CoNi₃ intermetallic (P6₃/mmc) by SevenNet-l3i5 (machine-learned potential) => cell volume per atom 10.9 Å^3/atom
NiFe intermetallic (P4/nmm) by MACE-MPA-0 (machine-learned potential) => cell volume per atom 11.5 Å^3/atom [expt.: NiFe (P4/mmm): volume 11.49 Å³/atom (diffraction)]
S₆Sb₈SeTe₅ (Pm) by r²SCAN+D3(BJ) => cell volume per atom 29.0 Å^3/atom
MgNi₂Ga intermetallic (Fm3̄m) by MACE-MPA-0 (machine-learned potential) => cell volume per atom 13.1 Å^3/atom
FeCoPtNi intermetallic (R3m) by PET-OMat-S (machine-learned potential) => cell volume per atom 12.6 Å^3/atom
AsCo₂SbTi₂ (P4̄m2) by DFT (PBEsol) => cell volume per atom 15.3 Å^3/atom
MgZnCd₄O₆ (magnesium zinc cadmium oxide) (Cm) by PBE+D3 (remark: doubtful: the cell isn't fully relaxed) => cell volume per atom 15.2 Å^3/atom
YAlIn₂ intermetallic (P4/mmm) by DFT (r2SCAN) => cell volume per atom 22.8 Å^3/atom
Cd₃SSe₂ (R3) by MACE-MPA-0 (machine-learned potential) => cell volume per atom 28.9 Å^3/atom
ScCoSn intermetallic (Fmmm) by DFT (PBEsol) => cell volume per atom 17.2 Å^3/atom
O₁₂Pb₄SnTiZr₂ (I4mm) by DFT (PBEsol) => cell volume per atom 13.7 Å^3/atom
TaNbTe8 (P422) by PET-MAD-S 1.6 (machine-learned potential) => cell volume per atom 30.4 Å^3/atom
HfZrTi₂O₈ (hafnium zirconium titanium oxide) (Pmmm) by SevenNet-0+D3(BJ) (machine-learned potential) => cell volume per atom 11.7 Å^3/atom
Th₃Co₃SnPb₂ intermetallic (Amm2) by DFT (PBEsol) => cell volume per atom 21.0 Å^3/atom
cubic SrTiO3 (Pm-3m) by AM05 => cell volume per atom 11.9 Å^3/atom [expt.: volume 11.85 Å³/atom (diffraction)]
Si4GeC3 (P-43m) by SevenNet-l3i5 (machine-learned potential) => cell volume per atom 12.9 Å^3/atom
GeO₈SnZr₂ (Immm) by DFT-LDA => cell volume per atom 11.6 Å^3/atom
Al₃BN₄ (P4̄3m) by DFT (PBE) => cell volume per atom 9.4 Å^3/atom
CsMoO₈ScW (P3m1) by DFT (r2SCAN) => cell volume per atom 20.0 Å^3/atom
Cd₂Hg₃Se₂Te₃ (Imm2) by Stillinger-Weber (force field) => cell volume per atom 31.4 Å^3/atom
InGaAlP3 (P3m1) by PET-MAD-S 1.6 (machine-learned potential) => cell volume per atom 22.1 Å^3/atom
CeHf₃O₈ (cerium hafnium oxide) (Pm3̄m) by DFT (r2SCAN) => cell volume per atom 11.3 Å^3/atom
HfTiSi₂ (hafnium titanium silicide) (Pmn2₁) by DFT (PBEsol) => cell volume per atom 15.6 Å^3/atom
TiSnF₈ (titanium tin fluoride) (Cmmm) by PBE+D3(BJ) => cell volume per atom 13.2 Å^3/atom